Computed values

Calculations on Si2GeO6 (C222) with DFT-LDA (remark: doubtful: it includes the strain energy of another functional's geometry) yield an energy of mixing from SiO2 and GeO2 in the P6222 structure of 2.674 meV/atom. Calculations on the (11-20) surface plane of In2NAs (P3m1) (3.9 Å film) with DFT (PBEsol) yield an ionization potential of 5.16 eV. With DFT-LDA, we obtain for LaPdGa3 (I-4m2) a lattice constant a of 4.227 Å, a lattice constant c of 10.47 Å, a density of 8.068 g/cm³, a mean distance to the nearest neighbour of 2.647 Å and a shortest distance between two atoms of 2.477 Å. Calculations on a Sb substitutional on Nb in Nb2CN (R-3m) (1 in 14) with DFT (r2SCAN) yield a substitution energy of 6.06 eV. Calculations on a neutral Ti-site vacancy in Ti3O (P-31c) (48-atom cell, Ti-rich) with PET-OMAD-S+D3(BJ) (machine-learned potential) yield a defect formation energy of 3.07 eV. With DFT-LDA, we obtain for the (11-20) surface plane of InAg (P3m1) (4.7 Å film) (remark: doubtful) a density of states within about 0.2 eV of the Fermi level of 0.440 states/eV per atom. Calculations on Ru2NbTa (P4/mmm) with DFT (PBEsol) yield an elastic Debye temperature of 360.7 K. With DFT (PBEsol), we obtain for GeSiO4 (P21) a lattice constant a of 4.994 Å, a lattice constant b of 5.033 Å and a lattice constant c of 7.034 Å. Calculations on gold (Au) with RPBE yield a density of states within about 0.4 eV of the Fermi level of 0.326 states/eV per atom, a shear modulus (Hill average) of 22.88 GPa, a Young's modulus (Hill average) of 64.58 GPa, an elastic constant C11 of 137.2 GPa, an elastic constant C12 of 113.8 GPa and an elastic constant C44 of 35.78 GPa. In experiments on Au (Fm-3m), the shear modulus is 27 GPa, the Young's modulus is 80 GPa (fcc, 293 K), the C11 is 186 GPa (fcc, single crystal, 298 K), the C12 is 163.1 GPa (single crystal, 300 K, adiabatic) and the C44 is 40 GPa (single crystal). Calculations on SnAlY2Ge2 (C2/m) with DFT (PBE) yield an energy of formation of -0.59 eV per atom. With DFT (PBEsol), we obtain for AlGaO3 (R3m) a calculated smallest direct gap of 2.958 eV. Measurements on AlGaO3 (alloy, R-3c) find a band gap of 6.45 eV (film, XPS energy-loss onset). With DFT (PBE), we obtain for a Sn substitutional on Si in Si4GeC3 (P-43m) (1 in 16) (remark: doubtful) a density of states within about 0.4 eV of the Fermi level of 0.115 states/eV per atom. With DFT (PBEsol), we obtain for the (100) surface plane of TaTiN (Cmmm) (14.0 Å film) a work function of 3.00 eV. With DFT (PBEsol), we obtain for the (11-20) surface plane of Al2AsSb (P3m1) (10.4 Å film) a surface energy of 0.56 J/m². Calculations on hexagonal tantalum disilicide with PET-OMat-S (machine-learned potential) yield a volume of 14.7 Å³ per atom. As measured, it has a volume of 14.47 Å³/atom (diffraction). Calculations on a Cr substitutional on vanadium in VWC2 (Pmm2) (25% Cr) with DFT (PBEsol) yield a lattice constant a of 2.758 Å, a lattice constant b of 2.841 Å, a lattice constant c of 4.897 Å, a mean distance from the doped site to its 6 nearest neighbours of 2.099 Å and a change in volume per atom of -1.220 %. With RPBE, we obtain for the (100) surface of γ-TiCu (P4/nmm) (7.8 Å film) a surface energy of 1.82 J/m². With DFT (PBE), we obtain for the (100) surface plane of silica (SiO2) (Pna21) (5.1 Å film) an ionization potential of 8.39 eV. In the lab, SiO2 (amorphous) shows an ionisation energy of 9.4 eV. With PET-MAD-S 1.6 (machine-learned potential), we obtain for a neutral Te-on-Se antisite defect in Zn2SeTe (R3m) (under +0.5% of biaxial strain in the (0001) plane ({111} on the underlying cubic axes), 28-atom cell, from the pure elements) a defect formation energy of 0.48 eV. Calculations on the (100) surface plane of SnSi2CGe2 (Imm2) (5.4 Å film) with DFT (PBEsol) yield a density of states within about 0.2 eV of the Fermi level of 0.320 states/eV per atom. With DFT (PBEsol), we obtain for an In substitutional on Cd in PtCdF6 (R-3) (1 in 4) a lattice constant a of 5.209 Å, a lattice constant c of 14.52 Å, a mean distance from the doped site to its 6 nearest neighbours of 2.116 Å and a change in volume per atom of 1.545 %. With PET-OMat-S (machine-learned potential), we obtain for the (100) surface plane of Bi5AlGa4 (Imm2) (6.7 Å film) a surface energy of 0.33 J/m². With revTPSS, we obtain for MoWGeSi3 (Cm) a density of states within about 0.4 eV of the Fermi level of 0.142 states/eV per atom. With DFT (PBEsol), we obtain for the (001) surface plane of lithium gallate (LiGaO2) (P41212) (9.6 Å film) a mean distance to the nearest neighbour of 1.834 Å, a distance between the film's outermost nuclei of 8.155 Å and a shortest distance between two atoms of 1.741 Å.